DFT results

## ilmenite-type magnesium metagermanate (R-3, #148), (10-10) biaxial strain, ε = -3%
rigid-ion Morse (force field) results
remark: without LO-TO splitting
top optical phonon: 906 cm⁻¹
lab value: unstrained MgGeO3 (R-3): highest zone-centre phonon = 722 cm⁻¹ (powder, Raman and infrared spectroscopy)

## Sc3Pt2Al (Immm), -1% biaxial strain in the (001) plane
hybrid DFT (HSE06) results
remark: without LO-TO splitting
top optical phonon: 370 cm⁻¹

## Br2 Cl1 In2 Rb1 (I4/mmm, #139), in the unit cell of KIn<sub>2</sub>ClBr<sub>2</sub>
hybrid DFT (HSE06) results
remark: without LO-TO splitting
top optical phonon: 116 cm⁻¹

## Hf1 Mo4 Se10 (P-3m1, #164), in the unit cell of HfSn<sub>4</sub>Se<sub>10</sub>
rVV10 results
remark: without LO-TO splitting
top optical phonon: 197 cm⁻¹

## ordered Ga<sub>0.75</sub>Al<sub>0.25</sub>P<sub>0.25</sub>As<sub>0.75</sub> (P3m1, #156)
hybrid DFT (HSE06) results
remark: without LO-TO splitting
top optical phonon: 386 cm⁻¹

## Co1 In1 Mn2 (F-43m, #216), (111) biaxial strain, ε = -1%
CHGNet 0.3.0 (machine-learned potential) results
remark: not the ground state; without LO-TO splitting
top optical phonon: 204 cm⁻¹

## IrIn2 (C2/m), +4.5% biaxial strain in the (001) plane, other dimensions held
DFT (PBEsol) results
remark: without LO-TO splitting
top optical phonon: 151 cm⁻¹

## lead(IV) chloride (PbCl<sub>4</sub>) (I-42m, #121), under 1.5 GPa
rVV10 results
remark: without LO-TO splitting
top optical phonon: 313 cm⁻¹

## Mo1 Nb2 P4 Ta1 (Pmm2, #25)
PET-OMat-S (machine-learned potential) results
remark: without LO-TO splitting
top optical phonon: 397 cm⁻¹

## Ta2Si (I4/mcm), +1.2% uniaxial strain along [100]
HISS results
remark: without LO-TO splitting
top optical phonon: 455 cm⁻¹

## AuCd-type MoPt, -0.5% [001] uniaxial strain
hybrid DFT (HSE06) results
remark: without LO-TO splitting
top optical phonon: 232 cm⁻¹

## ordered Ca<sub>2</sub>AuSb<sub>0.5</sub>P<sub>0.5</sub> (P2/m, #10)
DFT (PBEsol) results
remark: without LO-TO splitting
top optical phonon: 234 cm⁻¹

## BaZnO2 (Cmcm), +1% biaxial strain in the (010) plane
DFT (PBEsol) results
remark: without LO-TO splitting
top optical phonon: 624 cm⁻¹

## Cd2 Mg1 S2 Se1 (Imm2, #44)
DFT (PBEsol) results
remark: without LO-TO splitting
top optical phonon: 331 cm⁻¹

## Bi1 I1 O2 Zn1 (I4mm, #107)
SOGGA11 results
remark: doubtful: it relaxed to a cell whose proportions differ from the given one's by over 8%; without LO-TO splitting
top optical phonon: 499 cm⁻¹

## Au2 In1 (I4/mmm, #139)
DFT (PBEsol) results
remark: without LO-TO splitting
top optical phonon: 151 cm⁻¹